Computed values

With PBE+U, we obtain for YCrF7 (space group P21) a volume of 14.5 Å³ per atom. Calculations on the Cu-Ni-Sn compound Cu2NiSn (space group Fm-3m) with r²SCAN yield a formation energy of 0.07 eV per atom. When Cu2NiSn (alloy, Fm-3m) is measured, the formation enthalpy is -56.39 kJ/mol (298 K, tin solution drop calorimetry).